DFT results

Compound	Space group	Case	Theory	Remark	Result	lab value
Cs4SnPb3Sb4	P3m1	-	GGA-PBEsol	-	formation enthalpy -0.33 eV atom⁻¹	-
GaAl4N5	Immm	-	SCAN	-	hole effective mass (harmonic mean over directions) 0.659 m_0	-
Zn2Al2Ba	I4/mmm, tetragonal	-	r²SCAN	-	density of states N(E) averaged over approximately E_F ± 0.2 eV 0.383 states/eV per atom; Hill-averaged shear modulus G_H 38.30 GPa; Hill-averaged Young's modulus 92.56 GPa; C11 111.7 GPa; C12 8.38 GPa; C13 39.04 GPa	-
BiSe2	P-1, triclinic	-	HSE06+D3(BJ)	-	calculated bandgap energy 0.93 eV	-
HgBaSe2	Amm2, orthorhombic	[100] axis strained uniaxially by +2%	PET-MAD-S 1.6 (machine-learned potential)	-	V/N 32.3 Å³ per atom	unstrained HgBaSe2 (Pmc21): volume = 30.76 Å³/atom (153 K, diffraction)
TaSi3Ge4	R3m, rhombohedral	-	GGA-PBEsol	-	formation enthalpy 0.34 eV atom⁻¹	-
Cu2CdGeS2Se2	Fmm2	-1.2% biaxial strain in the (001) plane	CAM-B3LYP	-	calculated smallest direct gap 3.908 eV; elastic strain energy 1.779 meV/atom; average in-plane normal stress (+ tensile, − compressive) -1.089 GPa	-
Rh5Sn	Cmmm	-	mBEEF	-	density of states N(E) averaged over approximately E_F ± 0.4 eV 1.049 states/eV per atom	-
Al2FeMnYC	Pmmm, orthorhombic	-	AM05	doubtful: it includes the strain energy of another functional's geometry	ΔH_mix relative to YMn2Al2C (P4/mmm) and YFe2Al2C (P4/mmm) 8.267 meV/atom	-
MgZn3S4	Pm	-	r2SCAN+D3(BJ)-ATM	-	softest optical mode frequency at q = 0 (negative if unstable) 68.23 cm-1; ⟨ε_∞⟩ 4.946; n_avg (long-wavelength limit, mean over directions) 2.224	-
Ir5W3	Amm2, orthorhombic	-	optB86b-vdW	-	density of states N(E) averaged over approximately E_F ± 0.2 eV 0.587 states/eV per atom	-
CuPtZr6	Pm-3, cubic	-	HSE	-	V/N 20.2 Å³ per atom	-